Simulation summary

compound & symmetry & theory & ΔE$_f$ [eV atom⁻¹] & lab value \\
\hline
Mn3Ni3O8 & R-3m & PBE+U & -1.58 & - \\
ZrPtGe & F-43m & PET-MAD-S 1.6 (machine-learned potential) & -1.10 & - \\
ScTa & No. 164 & rSCAN & 0.22 & - \\
pyrite-type platinum diantimonide & No. 205 & DFT (PBE) & -0.46 & formation enthalpy = -161 kJ/mol (at 298 K, by direct synthesis calorimetry) \\